DFT results

delafossite AlAgO2 (space group R-3m, No. 166) by HSE06 -> calculated width of the largest electronic gap close to EF 2.866 eV, calculated energy separation between the highest filled and lowest empty states 2.866 eV [measured: optical gap = 3.6 eV (powder, diffuse reflectance)]
Ti2PBi (space group P63/mmc, No. 194), sulfur replacing phosphorus (S_P), 1/8 substitution by r2SCAN -> lattice parameter along the a axis 3.673 Å, c 12.84 Å, average bond length at the dopant site (6 nearest neighbors) 2.448 Å, ΔV/V (per-atom volumes) -0.277 %
NiRb2Cl5(100) slab (space group I4mm, No. 107), 17.6 Å thin film by vdW-DF2 -> E_vac − E_CBM 6.14 eV
α-Cu₃V₂O₈ (space group P1̄, no. 2), B incorporated on the Cu sublattice (5-fold site), 1-in-6 replacement by EV93 (remark: doubtful: the moment doesn't fit the electron count, so bands are partly filled on this k-mesh) -> calculated width of the largest electronic gap close to EF 0.699 eV, calculated energy separation between the highest filled and lowest empty states 0.000 eV [measured: undoped Cu3V2O8 (P-1): band gap = 2.18 eV (powder, diffuse reflectance)]
ZnNiBe6(11-20) slab (space group R-3m, No. 166), 5.5 Å thin film by SG4 (remark: doubtful: it includes the strain energy of another functional's geometry) -> γ_surf 1.96 J/m^2
Zn2TlRbSb2(11-20) slab (space group P-3m1, No. 164), 4.5 Å thin film by PBEsol -> calculated band gap 1.11 eV
Ga3AlP3As (space group Pmm2), (100) surface, 9.7 Å film by WC -> ionization potential (IP) 5.24 eV
HgCd2SSe2(100) slab (space group Cmc21, No. 36), 12.8 Å thin film by HISS+SOC -> calculated lowest direct bandgap 2.098 eV
Ru5V3 (space group Pbam, No. 55) by vdW-DF-C09 -> electronic DOS in a window of about ±0.4 eV centered on the Fermi energy 0.593 states/eV per atom
InSn2SbTe5 (space group Cmc21, No. 36), two-dimensional structure, 1L by HSE06 -> E_vac − E_CBM 3.87 eV
Ga, (010) slab, thickness ≈ 12 Å, Al substituted for the outermost Ga by HSE06 (remark: doubtful) -> electronic DOS in a window of about ±0.2 eV centered on the Fermi energy 0.428 states/eV per atom
In4S3Se3 (space group Pm), Sn substituting for In (site 3 of 8), 1 in 16 by rVV10 -> lattice parameter along the a axis 9.836 Å, lattice parameter b 3.961 Å, c 13.75 Å, average bond length at the dopant site (6 nearest neighbors) 2.747 Å, ΔV/V (per-atom volumes) 0.392 %
SnPdRhHf (space group F-43m, No. 216), neutral vacant rhodium site (Va_Rh), pure-element reservoirs, 32-atom supercell by r2SCAN -> formation energy E_f 1.44 eV
Y2PtTe (space group R-3m), (11-20) surface, 6.1 Å film by r2SCAN -> γ_surf 1.00 J/m^2
Cd3SSeTe (space group Imm2, No. 44) by r2SCAN -> atomic volume 29.7 A^3/atom
Sn4GeTe5 (space group C2/m, No. 12), neutral vacant tin site (Va_Sn) (site 2 of 2), pure-element reservoirs, 30-atom supercell by SCAN (remark: doubtful: it includes the strain energy of another functional's geometry) -> formation energy E_f 0.39 eV
In4TeS (space group C2/m) by r2SCAN -> ΔHf -0.32 eV atom⁻¹
BaCoNiP2 (space group I-4m2), (100) surface, 7.6 Å film by r2SCAN -> average nearest-neighbor distance 2.375 Å, separation of the film's two opposite outermost atomic planes 6.072 Å, shortest interatomic distance d_min 2.104 Å
Mo5VNb2 (space group I4/mmm, No. 139), tantalum replacing niobium (Ta_Nb), 25% Ta-doped by r2SCAN -> electronic DOS in a window of about ±0.4 eV centered on the Fermi energy 0.608 states/eV per atom
Nb3MoRu (space group Cmcm), (110) surface, 8.7 Å film by PET-OMat-S (machine-learned potential) -> γ_surf 2.57 J/m^2
MnIn3Mg2S8 (space group R-3m, No. 166), silver replacing magnesium (Ag_Mg), 1/4 substitution by LDA -> electronic DOS in a window of about ±0.4 eV centered on the Fermi energy 0.210 states/eV per atom, electron spin polarization in an energy window around EF 8.27 %, cell spin magnetic moment 7.002 μ_B, largest on-site spin moment 3.498 μ_B
Hf6In2N (space group P-3m1) by HSE06 -> electronic DOS in a window of about ±0.4 eV centered on the Fermi energy 0.607 states/eV per atom
BiIrSc (space group F-43m, No. 216) by MS0 -> electronic DOS in a window of about ±0.4 eV centered on the Fermi energy 0.767 states/eV per atom
Ca3ZnAl3Ge2 (space group P-62m), neutral Zn-on-Ge antisite, 27-atom cell by OFR2 -> electronic DOS in a window of about ±0.4 eV centered on the Fermi energy 0.322 states/eV per atom
La8Sn5P (space group I-4), Sb substituting for Sn (site 1 of 2), 1 in 10 by HSE06 -> substitution energy E_sub -0.96 eV
LaNi2GeSb (space group P4/nmm), (110) surface, 6.4 Å film by r2SCAN -> average nearest-neighbor distance 2.546 Å, separation of the film's two opposite outermost atomic planes 4.632 Å, shortest interatomic distance d_min 2.321 Å
Al6Cu3Ni (space group P3m1, No. 156) by PBEsol -> atomic volume 14.2 A^3/atom
Sr2Fe2OSe2F2 (space group I4/mmm) by PBEsol -> ΔHf -2.00 eV atom⁻¹
TlDySe2 (space group R-3m, No. 166) by PBEsol (remark: doubtful) -> electronic DOS in a window of about ±0.2 eV centered on the Fermi energy 1.608 states/eV per atom
HfMgAs2(11-20) slab (space group R3m, No. 160), 5.7 Å thin film by r2SCAN -> γ_surf 1.19 J/m^2
NiSbTe(001) slab (space group P213, No. 198), 9.4 Å thin film by HSE06 -> electronic DOS in a window of about ±0.2 eV centered on the Fermi energy 0.350 states/eV per atom
half-Heusler NiZrGe (space group F-43m, No. 216), phosphorus replacing germanium (P_Ge), 1/8 substitution by LDA (remark: doubtful: it includes the strain energy of another functional's geometry) -> substitution energy E_sub -0.27 eV